Computed values

| Formula | Space group | Case | Method | Remark | Result | lab value |
|---|---|---|---|---|---|---|
| Ca3Ru2O7 | I4/mmm, No. 139 | - | PBE | - | calculated density 4.792 g/cm³; mean nearest-neighbour (NN) spacing 2.074 Å; a-axis lattice constant 3.920 Å; c-axis length 19.59 Å; Ca-site bond distance averaged over the first neighbor shell 2.686 Å | - |
| Al2Ga3P5 | I-4m2 | - | PBE | - | calculated density 3.328 g/cm³; mean nearest-neighbour (NN) spacing 2.382 Å; a-axis lattice constant 3.894 Å; c-axis length 27.50 Å; mean distance between the aluminum site and the 4 closest atoms 2.382 Å | - |
| SiAl5 | C2/m, No. 12 | - | PBEsol | - | calculated density 2.858 g/cm³; mean nearest-neighbour (NN) spacing 2.780 Å; a-axis lattice constant 12.07 Å; lattice parameter β (conventional cell) 103.7 °; mean distance between the silicon site and the 12 closest atoms 2.800 Å | - |
| ordered Si0.5Ge0.5O2 | P1, No. 1 | ordered, space group P1, 62% unlike pairs | PBEsol | - | calculated density 2.905 g/cm³; mean nearest-neighbour (NN) spacing 1.659 Å; a-axis lattice constant 5.141 Å; b-axis length 8.715 Å; c-axis length 9.665 Å | - |
| spinel MnGa2O4 | - | - | PBEsol | not the ground state | calculated density 5.702 g/cm³; mean nearest-neighbour (NN) spacing 2.008 Å; a-axis lattice constant 8.443 Å; mean distance between the gallium site and the 6 closest atoms 2.006 Å | a = 8.451 Å (powder diffraction) |
| NiRu2Co | P-6m2 | - | PBEsol | - | calculated density 11.11 g/cm³; mean nearest-neighbour (NN) spacing 2.512 Å; a-axis lattice constant 2.610 Å; c-axis length 8.100 Å; mean distance between the nickel site and the 12 closest atoms 2.579 Å | - |
| Pd4SiGe | P-6m2 | - | PBEsol | - | calculated density 10.24 g/cm³; mean nearest-neighbour (NN) spacing 2.535 Å; a-axis lattice constant 4.209 Å; c-axis length 5.564 Å; Pd-site bond distance averaged over the first neighbor shell 2.753 Å | - |
| MgZn5Sb4 | P-42m | - | PBE | - | calculated density 5.261 g/cm³; mean nearest-neighbour (NN) spacing 2.757 Å; a-axis lattice constant 6.367 Å; c-axis length 6.527 Å; mean distance between the antimony site and the 6 closest atoms 2.781 Å | - |
| Al3Te2S | P-3m1, No. 164 | - | r2SCAN | - | calculated density 4.590 g/cm³; mean nearest-neighbour (NN) spacing 2.769 Å; a-axis lattice constant 4.005 Å; c-axis length 9.591 Å; mean distance between the aluminum site and the 6 closest atoms 2.815 Å | - |
| Ag4NBr | P-43m | - | PBEsol | - | calculated density 6.338 g/cm³; mean nearest-neighbour (NN) spacing 2.080 Å; a-axis lattice constant 5.163 Å; Ag-site bond distance averaged over the first neighbor shell 2.002 Å | - |
| AgAl | P-3m1, No. 164 | - | PBEsol | - | calculated density 6.847 g/cm³; mean nearest-neighbour (NN) spacing 2.739 Å; a-axis lattice constant 2.906 Å; c-axis length 8.941 Å; mean distance between the silver site and the 12 closest atoms 2.864 Å | - |
| Sc3AlO6 | R3, No. 146 | - | PBE | - | calculated density 3.868 g/cm³; mean nearest-neighbour (NN) spacing 1.990 Å; a-axis lattice constant 5.238 Å; c-axis length 13.98 Å; mean distance between the scandium site and the 6 closest atoms 2.141 Å | - |
| AuIn3 | Immm, No. 71 | - | PBEsol | - | calculated density 9.353 g/cm³; mean nearest-neighbour (NN) spacing 2.896 Å; a-axis lattice constant 3.358 Å; b-axis length 4.537 Å; c-axis length 12.62 Å; mean distance between the gold site and the 10 closest atoms 2.989 Å | - |
| PdIr | P-3m1, No. 164 | - | PBEsol | - | calculated density 17.27 g/cm³; mean nearest-neighbour (NN) spacing 2.699 Å; a-axis lattice constant 2.727 Å; c-axis length 17.84 Å; mean distance between the palladium site and the 12 closest atoms 2.745 Å | - |
| Cu | Fm-3m, No. 225 | - | PBEsol | - | calculated density 9.224 g/cm³; mean nearest-neighbour (NN) spacing 2.529 Å; a-axis lattice constant 3.577 Å; mean distance between the copper site and the 12 closest atoms 2.529 Å | density 8.9 g/cm³ (fcc), a = 3.61 Å (cubic) |
| LiAgAu2Cl8 | P-1 | - | PBE+D3(BJ) | - | calculated density 4.699 g/cm³; a-axis lattice constant 3.952 Å; b-axis length 6.361 Å; c-axis length 11.20 Å; Cl-site bond distance averaged over the first neighbor shell 2.516 Å | - |
| CuBr2 | P-3m1, No. 164 | - | rev-vdW-DF2 | - | calculated density 5.323 g/cm³; mean nearest-neighbour (NN) spacing 2.579 Å; a-axis lattice constant 3.699 Å; c-axis length 5.880 Å; mean distance between the copper site and the 6 closest atoms 2.579 Å | CuBr2 (phase not stated): density 4.71 g/cm³ (monoclinic crystals) |
| Ag2GeO3 | Cmc21 | - | PBEsol | - | calculated density 6.647 g/cm³; mean nearest-neighbour (NN) spacing 1.925 Å; a-axis lattice constant 9.669 Å; b-axis length 6.735 Å; c-axis length 5.161 Å; mean distance between the silver site and the 4 closest atoms 2.399 Å | - |
| B4N3Sb | P3m1, No. 156 | - | PBEsol | - | calculated density 4.859 g/cm³; mean nearest-neighbour (NN) spacing 1.671 Å; a-axis lattice constant 2.656 Å; c-axis length 11.58 Å; mean distance between the antimony site and the 4 closest atoms 2.592 Å | - |
| TiSnO4 | R-3m, No. 166 | - | PBEsol | - | calculated density 6.339 g/cm³; mean nearest-neighbour (NN) spacing 2.117 Å; a-axis lattice constant 3.427 Å; c-axis length 17.82 Å; mean distance between the titanium site and the 8 closest atoms 2.108 Å | - |
| InGaAlN3 | Imm2, No. 44 | - | PBEsol | - | calculated density 5.705 g/cm³; mean nearest-neighbour (NN) spacing 1.964 Å; a-axis lattice constant 3.257 Å; b-axis length 3.259 Å; c-axis length 13.90 Å; mean distance between the nitrogen site and the 4 closest atoms 2.003 Å | - |
| CdCuSn2O6 | R3 | - | PBEsol | - | calculated density 6.995 g/cm³; mean nearest-neighbour (NN) spacing 2.074 Å; a-axis lattice constant 5.410 Å; c-axis length 14.31 Å; mean distance between the copper site and the 6 closest atoms 2.131 Å | - |
| Li3As | Fm-3m, No. 225 | - | PBEsol | - | calculated density 2.780 g/cm³; mean nearest-neighbour (NN) spacing 2.648 Å; a-axis lattice constant 6.116 Å; mean distance between the arsenic site and the 8 closest atoms 2.648 Å | a = 6.214 Å (powder X-ray diffraction); Li3As (hexagonal, P63/mmc): density 2.42 g/cm³ (calculated from crystal structure) |
| PdCl2 | C2/m, No. 12 | - | rev-vdW-DF2 | - | calculated density 4.234 g/cm³; mean nearest-neighbour (NN) spacing 2.322 Å; a-axis lattice constant 6.867 Å; b-axis length 3.386 Å; c-axis length 6.424 Å; lattice parameter β (conventional cell) 111.4 ° | PdCl2 (phase not stated): density 4 g/cm³ (291 K) |